First-principles data

Ag2HgGeS4 (Pc) | DFT (r2SCAN) | hole mass in the heaviest direction: 1.60 mₑ | holes' distance to the next band at their edge: 0.03 eV | holes' least distance to the next band, among the states near their edge: 0.00 eV | distance from the holes' edge to the other spin's: 0.00 eV
Ta8Mo4SbSe23 (Cm) | r2SCAN+rVV10 | formation energy: -0.83 eV per atom
hexagonal ZrVC2 (zirconium vanadium carbide) (P63/mmc), (10-12) facet | DFT (r2SCAN) | work function: 3.82 eV
orthorhombic Ba2Bi2O5 (barium bismuth oxide) (Pnma) | hybrid DFT (HSE06) | calculated least direct gap: 3.23 eV | calculated band gap with spin-orbit coupling: 3.22 eV
tetragonal CuMg4Zn12Be2AlTe20 (I-4), lithium on the zinc site | the study of a defect in HSE06 (with r2SCAN's lattice and size correction) | defect's acceptor level by HSE06, above the valence-band top: 0.30 eV | defect's deepest level by HSE06, from the nearer band edge: 0.30 eV
monoclinic LaLuB2O6 (P21/c) | DFT (r2SCAN) | shear modulus: 85 GPa | Young's modulus: 218 GPa
Ru2HfSi (Fm-3m) | r2SCANh | calculated band gap: 0.82 eV
SrRu3O6 (C2/m) | DFT (r2SCAN) | volume: 13.5 Å³ per atom
orthorhombic Dy2NCl3 (Pbcn) | G0W0@r2SCAN, before the exciton (remark: 4f levels left out) | calculated band gap by G0W0, before the exciton: 5.60 eV
312 MAX phase Zr3SnC2 | DFT (r2SCAN) | net magnetic moment: 0.00 μB per atom
tetragonal V4Os intermetallic (I4/m) | DFT (r2SCAN) | volume: 13.2 Å³ per atom
orthorhombic CaIr2Sn intermetallic (Cmcm) | DFT (r2SCAN) | volume: 19.8 Å³ per atom
Bi7Ta3O18 (C2/m) | DFT (r2SCAN) | volume: 14.6 Å³ per atom [observed: volume = 14.47 Å³/atom (293 K, diffraction)]
tetragonal Mg2MnN2 (magnesium manganese nitride) (I4/mmm) | hybrid DFT (HSE06) | calculated least direct gap: 0.97 eV
TiNi12Si3 (Im-3m) | DFT (r2SCAN) | volume: 10.6 Å³ per atom
monoclinic AgBeAlTe3 (silver beryllium aluminum telluride) (Cc), non-spin-polarized | r2SCAN+rVV10 | formation energy: -0.39 eV per atom